Computed values

CoCuRh4O8 (space group F-43m)
functional: PBEsol
maximum site-projected spin moment: 2.292 Bohr magnetons

monoclinic nickel tungsten oxide, -1.5% uniaxial strain along [001]
functional: PBEsol
maximum site-projected spin moment: 1.541 Bohr magnetons
E_strained − E_unstrained: 1.867 meV per atom
applied uniaxial stress (σ > 0 for tension): -3.608 GPa
expt.: unstrained NiWO4 (P2/c): ordered moment 2.25 μB (single crystal, for Ni, single-crystal neutron diffraction)

vanadium(IV) telluride (VTe2), 2D slab, on the lattice of CrTe2
functional: PBEsol
maximum site-projected spin moment: 0.891 Bohr magnetons

AgCrP2Se6, sheet
functional: HSE06
maximum site-projected spin moment: 3.126 Bohr magnetons

Gd2SnGe6 (space group C2/m)
functional: PBE+U
maximum site-projected spin moment: 6.930 Bohr magnetons

MnFeO3 (space group R3c), at 6 GPa
functional: r2SCAN
maximum site-projected spin moment: 2.879 Bohr magnetons

NaV2O4 (space group Fd-3m)
functional: PBEsol
maximum site-projected spin moment: 1.149 Bohr magnetons

chromic chloride (CrCl3), 2D slab
functional: LDA (VWN)
maximum site-projected spin moment: 2.709 Bohr magnetons

Cs2FeAs2O7 (space group Cc)
functional: r2SCAN
maximum site-projected spin moment: 3.630 Bohr magnetons

Li4FeTe3O12 (space group P2)
functional: PBE+U
maximum site-projected spin moment: 4.300 Bohr magnetons

AuCrSiO4 (space group Pnma)
functional: PBE+U
maximum site-projected spin moment: 2.950 Bohr magnetons

titanium(III) bromide (TiBr3), 2D slab
functional: LDA
maximum site-projected spin moment: 0.832 Bohr magnetons

RbCoS2O8 (space group C2/m)
functional: PBE+U
maximum site-projected spin moment: 3.130 Bohr magnetons

SrFe4Pb2 (space group I4/mcm)
functional: PBE
maximum site-projected spin moment: 2.470 Bohr magnetons

C14 Laves phase TiFe2 (space group P63/mmc), -2.4% biaxial strain in the (0001) plane
functional: LDA
remark: doubtful
maximum site-projected spin moment: 0.359 Bohr magnetons
expt.: TiFe2 (P63/mmc): ordered moment 1.4 μB (for Fe, the largest, on the 6h site, at 4 K)

BiNiO2F2 (space group C2/c)
functional: r2SCAN
maximum site-projected spin moment: 1.870 Bohr magnetons

Mn3B2O6 (space group Pnnm)
functional: r2SCAN
maximum site-projected spin moment: 4.570 Bohr magnetons

CoZnO2 (space group P3m1)
functional: SCAN
maximum site-projected spin moment: 2.634 Bohr magnetons

chromous orthosilicate (Cr2SiO4) (space group Fddd)
functional: PBE+U
maximum site-projected spin moment: 3.604 Bohr magnetons

rhombohedral BiFeO3 (space group R3c)
functional: PBE
maximum site-projected spin moment: 3.464 Bohr magnetons
expt.: ordered moment 3.75 μB (R3c, for Fe)

LiCo6P4 (space group P-6m2)
functional: PBE
maximum site-projected spin moment: 0.000 Bohr magnetons

spinel CoCr2O4 (space group Fd-3m)
functional: MS2
maximum site-projected spin moment: 2.776 Bohr magnetons

MnBi2Te4, 2D slab, +6% biaxial strain in its plane
functional: PBE
maximum site-projected spin moment: 4.123 Bohr magnetons

CaMn3Sn4O12 (space group Im-3)
functional: PBE+U
maximum site-projected spin moment: 4.620 Bohr magnetons

LiAlMnO4 (space group Pnma)
functional: PBE+U
maximum site-projected spin moment: 3.110 Bohr magnetons

LiFePO4 (space group Pnma), +1% uniaxial strain along [100]
functional: BLYP
remark: not the ground state
maximum site-projected spin moment: 3.609 Bohr magnetons
expt.: unstrained LiFePO4 (olivine, Pnma): ordered moment 3.8 μB (for Fe, neutron diffraction)

LaMn5P3 (space group Cmcm)
functional: PBE
maximum site-projected spin moment: 1.810 Bohr magnetons

zirconium nickel stannide (ZrNiSn) (space group F-43m), on the lattice of ZrPtSn
functional: WC
maximum site-projected spin moment: 0.000 Bohr magnetons

IrMn (space group P4/mmm), +3% uniaxial strain along [110]
functional: LAK
remark: doubtful
maximum site-projected spin moment: 3.290 Bohr magnetons

trirutile cobalt(II) tantalate, -0.75% uniaxial strain along [100]
functional: RPBE
maximum site-projected spin moment: 2.588 Bohr magnetons

SrCaRu2O6 (space group P4/mmm)
functional: PBE
maximum site-projected spin moment: 1.388 Bohr magnetons

NiTiCl6 (space group R3), +3% biaxial strain in the (0001) plane, other dimensions held
functional: rev-vdW-DF2
maximum site-projected spin moment: 1.402 Bohr magnetons
E_strained − E_unstrained: 6.042 meV per atom
mean in-plane normal stress in the tension-positive convention: 1.805 GPa